First-principles data

compound; symmetry; case; functional; remark; result; observed
KTlAl2F8; Cmmm, no. 65; +1% biaxial strain in the (001) plane; revPBE; doubtful; hole mass (harmonic mean over directions) 1.488 m_e; -
MnSn2; I4/mcm, no. 140; +0.5% uniaxial strain along [100]; PET-OMat-S (machine-learned potential); -; "energy relative to the unstrained cell 0.219 meV/atom; uniaxial stress, positive in tension 0.692 GPa"; -
Al3B5N8; Imm2; -; PET-OMat-S (machine-learned potential); doubtful: it includes the strain energy of another functional's geometry; formation energy -0.8 eV per atom; -
GeSi2C3; P3m1, no. 156; -; DFT (LDA); -; density of states within about 0.2 eV of the Fermi level 0.218 states/eV per atom; -
ordered Sc0.625Al0.375N; Pm, no. 6; Pm order with 33% unlike pairs; optB88-vdW; -; calculated smallest direct gap 0.535 eV; -
L12 AuCu3; -; -; MS2; -; volume 13 Å³ per atom; volume 13.08 Å³/atom (diffraction)
Co2Cu; P4/mmm, no. 123; -; WC; -; "density of states within about 0.2 eV of the Fermi level 1.463 states/eV per atom; mean Fermi velocity 2.345 10⁵ m/s; spin polarisation near the Fermi level -80.24 %; largest spin moment on one atom 1.780 μB"; -
ordered Si0.625Ge0.375; P-43m, no. 215; -2% biaxial strain in the (110) plane; DFT-PBE; -; calculated band gap 0.3 eV; -
Mg6S2Se3Te; P3m1, no. 156; -; DFT (LDA); -; "lowest optical phonon at the zone centre (negative if imaginary) 27.07 cm⁻¹; mean electronic relative permittivity 4.832; long-wavelength refractive index (mean over directions) 2.198"; -
ZrGe3Si2N8; Pm, no. 6; -; PET-MAD-S 1.6 (machine-learned potential); -; lowest optical phonon at the zone centre (negative if imaginary) 74.59 cm⁻¹; -
ordered InGa0.5Al0.5O3; P-6m2, no. 187; -1% biaxial strain in the (0001) plane; DFT (r2SCAN); -; "energy relative to the unstrained cell 2.606 meV/atom; mean in-plane stress, positive in tension -3.696 GPa"; -
Pt3PdGeSi3; Pm, no. 6; -; DFT-PBEsol; -; density of states within about 0.2 eV of the Fermi level 0.244 states/eV per atom; -